monoclinic MgGeO3 (magnesium metagermanate) (P2_1/m)
functional: HSE06+D3
calculated E_gap: 5.20 eV
expt.: MgGeO3 (Pbca): optical gap = 5.68 eV (polycrystal, 295 K, diffuse reflectance)

monoclinic V2S5 (divanadium pentasulfide) (P2_1/m), -0.5% [010] uniaxial strain
functional: rev-vdW-DF2
D(E) averaged from about 0.4 eV below to about 0.4 eV above E_F: 0.247 states/eV per atom
E_strained − E_unstrained: 0.195 meV per atom
stress along the uniaxial loading direction (positive for tension): -0.589 GPa

monoclinic Tl4IrS4 (C2/m)
functional: DFT-PBEsol
volumetric mass density: 9.441 g/cc
mean nearest-neighbour distance: 2.577 angstrom
a-axis lattice constant: 10.51 angstrom
b-axis lattice constant: 7.035 angstrom
lattice constant c: 5.473 angstrom
cell angle beta (conventional cell): 98.56 degrees

orthorhombic ZrMo3 (Immm)
functional: DFT-PBEsol
calculated E_gap: 0.00 eV

Pt5Se6Te4 (P-3m1), +0.75% uniaxial strain along [1-100]
functional: r2SCAN+D3(BJ)
atomic volume: 22.2 Å3/atom

tetragonal SrCu2O2 (I4_1/amd)
functional: MACE-MPA-0 (machine-learned potential)
formation energy from the elements: -1.48 eV/atom

cubic Pd3Sn (Fm-3m)
functional: DFT-HSE06
formation energy from the elements: -0.65 eV/atom

trigonal In4NPBi2 (P3m1)
functional: DFT-PBEsol
volumetric mass density: 7.382 g/cc
mean nearest-neighbour distance: 2.583 angstrom
a-axis lattice constant: 3.689 angstrom
lattice constant c: 17.60 angstrom
mean distance between the bismuth site and the 4 closest atoms: 3.192 angstrom

rhombohedral ZnAl2Se4 (zinc aluminum selenide) (R-3m)
functional: HSE06+D3
atomic volume: 23.6 Å3/atom
expt.: ZnAl2Se4 (I-4): volume = 23.58 Å³/atom (diffraction)

orthorhombic LiAu4 (Immm)
functional: DFT-PBEsol
atomic volume: 16.3 Å3/atom

ZrSiS (P4/nmm), -2% biaxial strain in the (110) plane
functional: DFT-r2SCAN
strain perpendicular to the (110) plane: 0.904 %

monoclinic In4S2Se3Te (Pm), at p = 3 GPa
functional: HSE06+D3(BJ)
calculated E_gap: 0.41 eV